Calculated properties

## lanthanum oxybromide (LaOBr) (P4/nmm)
HSEsol results
average volume per atom: 20.8 Å³/atom
lab value: volume = 21.07 Å³/atom (diffraction)

## D024 TiNi3
r²SCAN+D4 results
C33: 410 GPa
C44: 94.6 GPa
C66: 114 GPa

## thenardite-type cadmium orthosilicate
vdW-DF2 results
computed minimum direct band gap: 1.37 eV

## Tl4Nb2S11 (P-1)
B3LYP results
computed electronic band gap: 2.58 eV

## alpha-niobium dioxide (I41/a)
r²SCAN+D4 results
static dielectric constant κ: 31.3
lab value: static permittivity = 17.5 (low-temperature tetragonal, along c, 298 K, IR reflectance oscillator fit)

## zero-dimensional perovskite Cs4PbBr6 (R-3c)
r2SCAN results
lattice constant a: 13.832 Å
cell length c: 17.425 Å
lab value: a = 13.73, c = 17.32 Å (diffraction)

## cubic barium zirconate (Pm-3m)
RPBE results
rigidity modulus μ of the isotropic aggregate: 86.8 GPa
aggregate Young's modulus: 215 GPa
isotropic Poisson's ratio: 0.241
C11: 266 GPa
C12: 74.8 GPa
C13: 74.8 GPa
lab value: shear modulus = 97.2 GPa (polycrystal, 96% dense, 298 K), Young's modulus = 243 GPa, Poisson's ratio = 0.31

## A15 Nb3Au
vdW-DF3-opt2 results
average volume per atom: 17.6 Å³/atom
lab value: volume = 17.73 Å³/atom (diffraction)